Computed values

Sn5SiN8 (space group R-3m) / DFT-PBEsol / volume 12.3 Å^3/atom
C2H4N2Te2 (space group P21/c) / r²SCAN+D3(BJ) / volume 16.0 Å^3/atom
lanthanum cobaltite (LaCoO3) (space group R-3c), -0.5% isotropic strain within the (0001) plane / DFT-PBEsol / volume 10.7 Å^3/atom; vs measured: unstrained LaCoO3 (Pm-3m): volume = 11.15 Å³/atom (diffraction)
PNbO4 (space group C2/c) / DFT-r2SCAN / volume 14.4 Å^3/atom
SbAl2NAs2 (space group Imm2) / DFT-r2SCAN / volume 20.4 Å^3/atom
zirconium trisulfide (ZrS3) (space group P21/m), -2.25% [001] uniaxial strain / rev-vdW-DF2 / volume 20.4 Å^3/atom
MgZnHg4Se6 (space group Cm) / DFT-PBEsol / volume 27.3 Å^3/atom
MnIrCoAl (space group P4/nmm), +1.6% uniaxial strain along [001] / DFT-r2SCAN / volume 13.0 Å^3/atom
Ag6HgGa (space group P4/mmm) / PBEsol+D3(BJ) / volume 16.3 Å^3/atom
SnGe8C (space group R3m) / MACE-MPA-0 (machine-learned potential) / volume 22.3 Å^3/atom
CO2 (space group P42/mnm), at 0.5 GPa / HSE06+D3 (remark: doubtful: two programs disagree under rVV10) / volume 14.3 Å^3/atom; vs measured: CO2 (Pa-3) at ambient pressure: volume = 14.82 Å³/atom (150 K, diffraction)
LaY3Si4 (space group Pm), Amm2 order with 39% unlike pairs / r²SCAN+D3(BJ) / volume 22.4 Å^3/atom
barium titanate (BaTiO3) (space group I4/m) / DFT-r2SCAN / volume 15.3 Å^3/atom; vs measured: BaTiO3 (R3m): volume = 12.84 Å³/atom (diffraction)
PdCu (space group Pnma) / DFT-r2SCAN / volume 13.3 Å^3/atom; vs measured: PdCu (Pm-3m): volume = 13.34 Å³/atom (diffraction)
gallium (Ga) (space group R-3m), -1.5% isotropic strain within the (0001) plane / BEEF-vdW / volume 23.0 Å^3/atom; vs measured: unstrained Ga (Cmcm): volume = 18.63 Å³/atom (220 K, diffraction)
rhodium (Rh) / DFT-PBEsol / volume 13.5 Å^3/atom; vs measured: volume = 13.75 Å³/atom (diffraction)
C22H18O2 (space group P-1), pressurized to 0.5 GPa / r²SCAN+D3(BJ) / volume 8.6 Å^3/atom; vs measured: C22H18O2 (P-1) at ambient pressure: volume = 9.35 Å³/atom (100 K, diffraction)
cadmium metavanadate (CdV2O6) (space group P-31m) / CHGNet 0.3.0 (machine-learned potential) / volume 11.8 Å^3/atom; vs measured: CdV2O6 (C2/m): volume = 12.01 Å³/atom (diffraction)
C6H2F4O2 (space group P21/c), at 1 GPa / r²SCAN+rVV10 / volume 9.6 Å^3/atom
Fe7Pt (space group Cmmm) / MEAM (force field) (remark: doubtful: it relaxed to a cell whose proportions differ from the given one's by over 8%) / volume 12.3 Å^3/atom
L21 FeCo2Ga, pressurized to 3 GPa / SevenNet-0 (machine-learned potential) / volume 11.5 Å^3/atom; vs measured: FeCo2Ga (Fm-3m) at ambient pressure: volume = 11.80 Å³/atom (diffraction)
VCu (space group P4/mmm) / DFT-HSE06 / volume 12.4 Å^3/atom
Ti3Ni2Cu (space group P-3m1) / MACE-MPA-0 (machine-learned potential) / volume 14.0 Å^3/atom
SrMg2Hg2 (space group I4/mmm), +2.4% isotropic strain within the (100) plane / BLYP / volume 28.6 Å^3/atom
C2H6Te6 (space group P21/c) / r²SCAN+D3(BJ)-ATM / volume 21.7 Å^3/atom
Po3Bi2 (space group R-3m) / rev-vdW-DF2 / volume 36.9 Å^3/atom
iron(II) sulfide (FeS) (space group P-6m2), pressurized to 6 GPa / DFT (LDA) (remark: not the ground state) / volume 11.7 Å^3/atom; vs measured: FeS (P-62c) at ambient pressure: volume = 15.08 Å³/atom (294 K, diffraction)
B3Sb2As (space group P3m1) / rSCAN / volume 16.6 Å^3/atom
In2AlBP4 (space group Amm2) / DFT-PBEsol / volume 20.2 Å^3/atom
RuCo2Ni (space group Cm), pressurized to 8 GPa / DFT-PBEsol / volume 10.8 Å^3/atom
Th4N2As2SO (space group C222) / DFT-PBEsol / volume 20.6 Å^3/atom
CsRbHgTe (space group F-43m) / PET-OMAD-S (machine-learned potential) / volume 40.3 Å^3/atom